[DFT-r2SCAN] Ni2Cu2Zn3 in Cmmm: L* value = 81, a* = 2, CIELAB b* = 7, C* (CIELAB color) = 7
[DFT-r2SCAN] Y6SnSe3S2 in C2/m: B_0 = 78 GPa
[DFT-r2SCAN] Sr8In in I4/mmm: V_zz(In) = -6.68 ×10²¹ V/m², EFG asymmetry parameter η at the In site = 0.00, In NQCC (absolute value) = 125 MHz, position of the highest-frequency peak in the indium NQR spectrum = 20.8 MHz
[DFT-HSE06] TlZnCrCl6 in P312: computed smallest direct band-gap energy E_g,dir = 3.48 eV, bandgap calculated with spin–orbit coupling (SOC) = 3.31 eV
[r2SCAN+rVV10] vacancy-ordered double perovskite Rb2TiI6: energy above the convex hull = 0.0 meV per atom, atomization energy per atom = 2.96 eV/atom, density = 4.54 g/cc, heat of formation with spin-orbit effects included = -1.246 eV/atom
[DFT-r2SCAN] Sr4MgIn2 in R-3m: plasma frequency = 1.76 eV, Fermi-surface rms average of v_F = 2.26 ×10⁵ m/s, bulk resistivity × electron mean free path = 43.5 ×10⁻¹⁶ Ω m², ħω_p,min = 1.75 eV, maximum plasma frequency = 1.76 eV, ρλ product along the best axis = 40.9 ×10⁻¹⁶ Ω m²
[DFT-r2SCAN] Sc8P3Te4S in R-3m: B_0 = 83 GPa
[DFT-HSE06] BaSrOSe in Pca2_1: computed smallest direct band-gap energy E_g,dir = 3.17 eV, bandgap calculated with spin–orbit coupling (SOC) = 3.07 eV
[r2SCAN+rVV10 shifted to the HSE06 gap] stannous sulfide in P3m1: static refractive index n(0) = 2.90, high-frequency relative permittivity = 8.42, n(589 nm) = 3.39, Δn(λ → ∞) = 0.053, birefringence Δn at 589 nm = 0.064, absorption threshold for vertical transitions at α = 1 μm⁻¹ = 2.01 eV [experiment: SnS (Pnma): electronic permittivity 19 (single crystal, along b, 300 K, oscillator fit to polarised far-infrared reflectivity); SnS (orthorhombic): refractive index 3.6 (single crystal, infrared, extrapolated to zero wavelength, excluding lattice and free-carrier parts, infrared reflection)]
[DFT-r2SCAN] ScRu4Sn6 in I-42m: density = 8.47 g/cc
[DFT-r2SCAN] DyZnIn in P6_3/mmc: interband imaginary permittivity ε″ at 3 eV = 14, interband imaginary permittivity ε″ at 5 eV = 7.9
[DFT-r2SCAN] Eu3Ni13B2 in P6/mmm: electronic density of states at the Fermi level N(E_F) = 1.09 per eV per atom